formula & observed & theory & Debye temperature [K] \\
\hline
layered perovskite distrontium ruthenate & Debye temperature = 465 K (300 K, from elastic constants by resonant ultrasound spectroscopy) & PBE0 & 504 \\
ferroselite (iron diselenide) & Debye temperature = 366 K (calorimetric) & r2SCANh & 487 \\